Compound & Symmetry & System & measured & Functional & Remark & Calculated smallest direct gap [eV] \\
\hline
ordered Ge0.125Si0.875 & Pm & - & - & PBEsol & - & 0.287 \\
orthorhombic lead dichloride & - & under uniaxial strain of +1.6% in the [100] direction & PbCl2 (Pnma): band gap = 4.86 eV (probably a direct gap, at an unstated temperature, from optical spectra, on microcrystals embedded in NaCl) & PBE & - & 4.009 \\
Na5SrCaP3 & I-4m2 & - & - & PBE0@PBE & - & 2.045 \\
GeSi2N4 & Pm & +1.2% (001) biaxial strain & - & GFN1-xTB (tight binding) & - & 3.913 \\
trigonal Se & P3221 & -1.2% biaxial strain in the (10-10) plane & unstrained Se (P3221): smallest direct gap = 1.95 eV (at an unstated temperature) & mBJ & - & 1.002 \\
MgZn5S6 & Cm & external pressure of 6 GPa & - & PBE0@PBE & - & 4.441 \\
C3Si2 & R3m & - & - & HSEsol & - & 2.788 \\
cubic germanium monotelluride & Fm-3m & - & - & GW (G₀W₀@PBE) & doubtful: the gap is so narrow that the bands may be crossed or inverted & 0.118 \\
layered lithium cobaltate & R-3m & - & - & WC & - & 1.056 \\
SbSBr (antimony sulfide bromide) & Pnma & +2.25% (001) biaxial strain & unstrained SbSBr (Pnma): band gap = 2.22 eV & HSE06@PBE & - & 2.512 \\
ZrGeO4 (zirconium orthogermanate) & Cmmm & - & - & r2SCAN+D3(BJ) & - & 2.014 \\
BN (boron nitride) & P6_3/mmc & starting prototype: NiAs & BN (hexagonal (layered), P63/mmc): smallest direct gap = 6.42 eV (film, 300 K, photocurrent excitation spectroscopy) & GW (G₀W₀@PBE) & - & 5.949 \\
ordered GaP0.5As0.5 & Pmc2_1 & under uniaxial strain of +2.4% in the [010] direction & GaP0.5As0.5 (alloy, F-43m): smallest direct gap = 2.04 eV (polycrystal, 1e+17 carriers per cm³, 300 K, electroreflectance) & HSE06@PBE & - & 1.365 \\
Au2GeS3 & Cc & - & - & PBE0@PBE & - & 1.368 \\
ZrSnS4 & - & sheet & - & PBE & - & 0.864 \\
Sr2HfGeO6 & Fm-3m & external pressure of 5 GPa & - & PBEsol & - & 4.764 \\
ZrSi5N8 & I-4 & using the GeSi5N8 cell parameters & - & B3LYP & - & 5.484 \\
HfZr2O6 & I4/mmm & - & - & PBEsol & - & 3.504 \\
Al2SeS & - & sheet & - & PBE+D4 & - & 2.701 \\
Sr3HfTi2O9 & P4/mmm & - & - & HSE06 & - & 3.558 \\
CdHgZn2S4 & Cm & -2% biaxial strain in the (100) plane & - & HSE06@PBE & - & 1.838 \\
CsBC7 & Amm2 & - & - & HSE06@PBE & - & 0.676 \\
SnBiSbTe4 & - & two-dimensional (2D) nanosheet, isotropic in-plane strain of +1.5% & - & PBE0@PBE & - & 1.599 \\
Pb2TiSnO6 & P4mm & under uniaxial strain of -1% in the [110] direction & - & PBEsol0 & - & 4.045 \\
Pb2ZrSnO6 & Pmm2 & - & - & LDA & - & 2.525 \\
GeS2 (germanium(IV) sulfide) & P4_2/nmc & - & - & GW (G₀W₀@LDA) & - & 2.237 \\
Pt3CdO6 & Cmmm & using the Pt3ZnO6 cell parameters & - & LDA & - & 0.315 \\
ordered Sn0.75Ge0.25O & Cm & - & - & LDA & - & 1.649 \\
GaAlO3 & R-3c & - & GaAlO3 (alloy, R-3c): band gap = 6.45 eV (film, XPS energy-loss onset) & HSE06@PBE & - & 4.509 \\
K2SiF6 (potassium silicofluoride) & Fm-3m & - & optical gap = 9.6 eV (powder, 7.3 K, exciton peak in synchrotron VUV luminescence excitation spectrum) & HSE06@PBE & - & 10.45 \\
K6ZnS4 & P6_3mc & under uniaxial strain of +1.5% in the [11-20] direction & - & LDA & - & 1.826 \\
Li2TaVO6 & C2/m & - & - & r2SCAN0 & - & 4.082 \\